First-principles data

MACE-MPA-0 (machine-learned potential) predicts that PtLiAu2 (space group P2/m) has a volume of 16 Å³ per atom. LAK predicts that CoAg (space group P3̄m1, No. 164) (in the CoCu lattice) has a net magnetic moment of 0.8 μB per atom. HSEsol gives PbMgO₂ (space group P4/nmm, No. 129) a calculated smallest direct gap of 2.840 eV. DFT-LDA gives MnZn (space group Pm3̄m, No. 221) a density of states within about 0.2 eV of the Fermi level of 0.652 states/eV per atom, a mean Fermi velocity of 2.696 10⁵ m/s, a spin polarisation near the Fermi level of -58.36 %, a shear modulus (Hill average) of 47.23 GPa, a Young's modulus (Hill average) of 129.0 GPa and an elastic constant C11 of 167.2 GPa. PBE+U predicts that Eu₂Rh₃Ag₇ (space group P2/m, No. 10) has a lattice constant a of 5.667 Å, a lattice constant b of 4.571 Å, a lattice constant c of 9.521 Å and a β of the conventional cell of 91.90 °. DFT (PBEsol) predicts that ScGaAl₂O₆ (space group R3, No. 146) has a volume of 9 Å³ per atom. PET-MAD-S 1.6 (machine-learned potential) gives ZrC (space group P63mc) (-2% biaxial strain in the (0001) plane) an energy relative to the unstrained cell of 7.211 meV/atom and a mean in-plane stress, positive in tension of -3.791 GPa. DFT (PBEsol) predicts that FeTi (space group Pm-3m) has an elastic constant C44 of 75.88 GPa, a Poisson's ratio (Hill average) of 0.293, a longitudinal speed of sound in a polycrystal of 7.035 km/s, a transverse speed of sound in a polycrystal of 3.807 km/s and an elastic Debye temperature of 547.2 K. In the lab, it shows a C44 of 74.9 GPa (B2 (CsCl type), ultrasonic resonance and velocity) and a Debye temperature of 529 K (CsCl type, Mossbauer lattice temperature from 78-295 K slope, bare Fe atom mass assumed, 57Fe Mossbauer recoil-free fraction). DFT (PBEsol) gives a two-dimensional structure of manganese(II) iodide (-2% uniaxial strain along the shortest lattice vector) a lattice constant a of 3.963 Å, a lattice constant b of 7.081 Å, a mean distance to the nearest neighbour of 2.830 Å, a height between the outermost atoms of 3.282 Å, a shortest distance from I to its first shell of neighbours of 2.830 Å and a longest distance from I to its first shell of neighbours of 2.876 Å. MACE-MPA-0 (machine-learned potential) gives RuCu₄Al₁₀ (space group R3̄m, No. 166) ((0001) in-plane biaxial strain of +2.4%, no out-of-plane cell relaxation) an energy relative to the unstrained cell of 12.52 meV/atom and a mean in-plane stress, positive in tension of 4.785 GPa. PBE+D3(BJ) gives PtSTe (space group P6̄m2, No. 187) (in the TaSTe lattice) a density of states within about 0.2 eV of the Fermi level of 0.623 states/eV per atom. optB88-vdW gives SnPbSi6 (space group R3m) (-1.5% biaxial strain in the (0001) plane) an energy relative to the unstrained cell of 5.395 meV/atom and a mean in-plane stress, positive in tension of -2.449 GPa. SevenNet-l3i5 (machine-learned potential) predicts that InBN₂ (space group P3m1, No. 156) has a formation energy of 0.1 eV per atom. MACE-MPA-0 (machine-learned potential) gives Mn₂Ni₃Au₃ (space group P4̄m2, No. 115) a volume of 14 Å³ per atom. DFT (PBE) gives LiAgTa2O6 (space group R3) a formation energy of -2.4 eV per atom. DFT (PBE) predicts that LuVMo₂ (space group P2/m, No. 10) has a density of states within about 0.2 eV of the Fermi level of 1.035 states/eV per atom and a mean Fermi velocity of 3.376 10⁵ m/s. rev-vdW-DF2 gives GeSi₄C₄Sn (space group P3m1, No. 156) (ε_biax = +0.75% in the (0001) plane) a volume of 14 Å³ per atom. DFT (PBE) gives SnCSiO₆ (space group P2, No. 3) a density of 3.519 g/cm³, a mean distance to the nearest neighbour of 1.531 Å, a lattice constant a of 4.800 Å, a lattice constant b of 5.512 Å, a lattice constant c of 5.072 Å and a β of the conventional cell of 116.4 °. MACE-MPA-0 (machine-learned potential) predicts that PbCdTe₂ (space group C2/m, No. 12) (ε_biax = -1% in the (001) plane) has a volume of 32 Å³ per atom. DFT (PBE) predicts that HfWNbC₃ (space group P3m1, No. 156) (in the HfWVC₃ lattice) has a mean distance to the nearest neighbour of 2.185 Å and a mean distance from the Nb site to its 6 nearest neighbours of 2.200 Å. DFT (PBE) predicts that silver copper sulfide (space group Cmcm, No. 63) ((001) in-plane biaxial strain of +3%, no out-of-plane cell relaxation) (remark: without LO-TO splitting) has a highest zone-center phonon frequency of 311 cm⁻¹. GFN1-xTB (tight binding) predicts that HfTi₃O₈ (space group P2/m, No. 10) ((100) in-plane biaxial strain of -1.5%, no out-of-plane cell relaxation) has a hole mass (harmonic mean over directions) of 0.890 m_e, an energy relative to the unstrained cell of 4.639 meV/atom and a mean in-plane stress, positive in tension of -5.198 GPa. DFT (PBEsol) predicts that AsAl₂BN₄ (space group Cm, No. 8) (2 GPa) has a hole mass (harmonic mean over directions) of 0.981 m_e. EAM (force field) gives TiMo₃ (space group R3̄m, No. 166) an elastic constant C44 of 98.60 GPa, a Poisson's ratio (Hill average) of 0.295, a longitudinal speed of sound in a polycrystal of 6.324 km/s, a transverse speed of sound in a polycrystal of 3.412 km/s and an elastic Debye temperature of 450.0 K.